| Crystal | Symmetry | Case | Theory | Remark | Result | observed |
|---|---|---|---|---|---|---|
| tetragonal K2TaAlO6 | I4/mmm | - | r2SCAN+D3(BJ)-ATM+SOC | - | density of states within about 0.4 eV of the Fermi level 0.666 states/eV per atom | - |
| tetragonal Sr4CaZn | P4/mmm | -1.2% isotropic strain within the (001) plane | r2SCAN+SOC | - | volume 43.9 Å³/atom | - |
| B13C2 | R-3m | - | DFT-r2SCAN | - | density of states within about 0.4 eV of the Fermi level 0.208 states/eV per atom; shear modulus (Hill average) 166.0 GPa; Young's modulus (Hill average) 401.6 GPa; elastic constant C11 541.8 GPa; elastic constant C12 116.9 GPa; elastic constant C13 72.62 GPa | shear modulus = 203 GPa, Young's modulus = 475 GPa |
| Na2GaH5 | P4/mmm | - | PET-OMAD-S (machine-learned potential) | without LO-TO splitting | top optical phonon 1571 cm-1 | - |
| tetragonal BaZn3Si | P4/nmm | - | DFT-PBEsol | - | lowest optical phonon at the zone centre (negative if imaginary) 53.16 cm⁻¹ | - |
| trigonal Ba3Nb2ZrO9 | P-3m1 | - | DFT-HSE06 | doubtful: it includes the strain energy of another functional's geometry | energy of formation -3.12 eV/atom | - |
| monoclinic HfVPt2Se8 | P2/m | antiferromagnetic order between adjacent (100) planes | r2SCAN+D3(BJ) | - | volume 22.1 Å³/atom | - |
| Li3PdGa2Al3 | P-62m | - | DFT-HSE06 | - | energy of formation -0.45 eV/atom | - |
| trigonal Cu2Al3 | P-3m1 | +1.6% isotropic strain within the (10-10) plane | EAM (force field) | - | volume 16.1 Å³/atom | - |
| trigonal Ba3OS2 | P-3m1 | P3m1 atomic arrangement with 17% mixed pairs | DFT-r2SCAN | - | volume 28.7 Å³/atom | - |
| Mg2Zn2SSe3 | P-421m | - | SevenNet-0+D3(BJ) (machine-learned potential) | - | energy of formation -1.00 eV/atom | - |
| hexagonal CaCdPH | P6_3mc | - | TASK | - | hole mass (harmonic mean over directions) 0.717 m_e | - |